Computed values

1. Ir2MgO4 (space group Fd-3m, cubic), +3% (001) biaxial strain, out-of-plane dimension fixed: DFT (PBEsol) strain energy per atom 22.56 meV per atom, average of the two in-plane principal stresses (tension taken as positive) 10.14 GPa
2. Ga5AlN6 (space group P3m1), +2.4% biaxial strain in the (0001) plane, other dimensions held: GFN1-xTB (tight binding) strain energy per atom 10.39 meV per atom, average of the two in-plane principal stresses (tension taken as positive) 5.048 GPa
3. Ti2ZrSr3O9 (space group P4/mmm, tetragonal), under biaxial strain of -3% in the (001) plane: rigid-ion Morse (force field) average volume per atom 12 Å3/atom
4. InN (space group P-6m2, hexagonal): PW91 DOS near EF (about ±0.2 eV) 0.183 states/eV per atom, average vF 3.995 10⁵ m/s, ΔE relative to the WZ phase 576.5 meV per atom
5. 6H-SiC (space group P63mc): non-SCC DFTB (tight binding) total energy with respect to the Cm structure -510.1 meV per atom
6. ScCdInO4 (space group R3m), at 6 GPa: PET-MAD-S 1.6 (machine-learned potential) average volume per atom 13 Å3/atom
7. β-AlLi, under biaxial strain of -1% in the (111) plane: LDA (VWN) DOS near EF (about ±0.2 eV) 0.174 states/eV per atom, average vF 5.436 10⁵ m/s
8. Cs2LiInF6 (space group Fm-3m): CHGNet 0.3.0 (machine-learned potential) average volume per atom 17 Å3/atom
9. NiB (space group Pnma): DFT (PBE) (remark: doubtful: it includes the strain energy of another functional's geometry) E_f -0.2 eV/atom; vs experimental value: NiB (orthorhombic, Cmcm): formation enthalpy -46.4 kJ/mol (298 K)
10. Ta3SiC4 (space group P-43m, cubic), +2% axial strain in the [001] direction: DFT (r2SCAN) average volume per atom 13 Å3/atom
11. K3SbAs2Cl2 (space group Fmm2, orthorhombic), at a pressure of 3 GPa: SCAN (remark: doubtful) DOS near EF (about ±0.2 eV) 0.130 states/eV per atom
12. TaSbV2O10 (space group P4, tetragonal), under biaxial strain of -1.6% in the (001) plane: RPBE calculated minimum direct band gap 2.141 eV
13. Hf6TaC7 (space group C2/m): DFT (PBE) E_f -1.0 eV/atom
14. Al2NP (space group R3m, rhombohedral): DFT (r2SCAN) (remark: without LO-TO splitting) highest optical phonon frequency at Γ 662 cm⁻¹
15. TaZrC2 (space group R-3m, rhombohedral): AM05 DOS near EF (about ±0.2 eV) 0.281 states/eV per atom, average vF 7.286 10⁵ m/s
16. Pb4Fe3Ru (space group R3, rhombohedral): DFT (LDA) average volume per atom 18 Å3/atom
17. ε-Bi2O3, +1% (100) biaxial strain, out-of-plane dimension fixed: DFT (PBEsol) average nearest-neighbor distance 2.130 Å, shortest Bi nearest-neighbour distance 2.110 Å, maximum first-shell bond length around bismuth 2.554 Å
18. ε-ZrH2 (space group I4/mmm, tetragonal): DFT (PBEsol) DOS near EF (about ±0.2 eV) 0.217 states/eV per atom, average vF 4.172 10⁵ m/s, directionally averaged bare plasma frequency 3.619 eV, intraband plasma frequency ωp (E ∥ ab) 3.555 eV, c-axis Drude plasma frequency 3.745 eV, directionally averaged resistivity–mean free path product 19.54 10⁻¹⁶ Ω m²
19. Cu2S (space group Pn-3m, cubic): DFT (LDA) average volume per atom 19 Å3/atom; vs experimental value: Cu2S (P43212): volume 15.02 Å³/atom (diffraction)
20. ordered CoGe0.25Si0.75 (space group R3, rhombohedral), at a pressure of 4.5 GPa: PET-OMAD-S (machine-learned potential) minimum optical phonon frequency ω_min at the Γ point (imaginary modes negative) 183.0 cm⁻¹
21. YLaC2I2 (space group Cm, monoclinic), under biaxial strain of +2.4% in the (001) plane: PBE+D3(BJ) maximum first-shell bond length around lanthanum 2.881 Å, strain perpendicular to the (001) plane -1.551 %
22. Na2HCl (space group R-3m, rhombohedral), under biaxial strain of +3% in the (0001) plane: DFT (LDA) average volume per atom 18 Å3/atom
23. AlF3 (space group Pm-3m), -1% biaxial strain in the (001) plane: GW (G0W0@PBEsol) calculated bandgap 12.4 eV; vs experimental value: unstrained AlF3 (R-3c): band gap 11.0 eV (approximate value)
24. Ti2HfBa3O9 (space group Pmm2, orthorhombic): DFT (PBE) calculated minimum direct band gap 2.549 eV
25. AlGaCu2Se4 (space group I-4, tetragonal), -1.5% axial strain in the [100] direction: GLLB-SC orientationally averaged effective hole mass (harmonic average) 0.299 m0
26. Mg2SeTe (space group Pmn21): PBEsol+D3 (remark: without LO-TO splitting) highest optical phonon frequency at Γ 310 cm⁻¹
27. SnTiS2Se2, two-dimensional crystal: DFT (LDA) (remark: doubtful) WF 6.0 eV
28. SnZrSr2O6 (space group P4/mmm, tetragonal): DFT (PBE) E_f -2.8 eV/atom
29. AgLiCO3 (space group P21/c, monoclinic), ordered P21 structure with 83% unlike-atom pairs: HSE06@PBE calculated bandgap 3.5 eV
30. ordered Ge0.5Si2.5N4 (space group Pm, monoclinic), -1.5% axial strain in the [010] direction: DFT (PBE) unit-cell parameter a 7.744 Å, b 2.911 Å, unit-cell edge length c 7.768 Å, D_calc 3.553 g/cm3, average nearest-neighbor distance 1.746 Å, shortest Si nearest-neighbour distance 1.724 Å
31. NiCu3Cs4F12 (space group Im-3m, cubic): PBE+U unit-cell parameter a 8.514 Å
32. TaBa2ScO6 (space group P4/mmm, tetragonal), ordered P4/mmm structure with 67% unlike-atom pairs: DFT (r2SCAN) (remark: doubtful: it includes the strain energy of another functional's geometry) energy relative to the Pmm2 ordering -38.14 meV per atom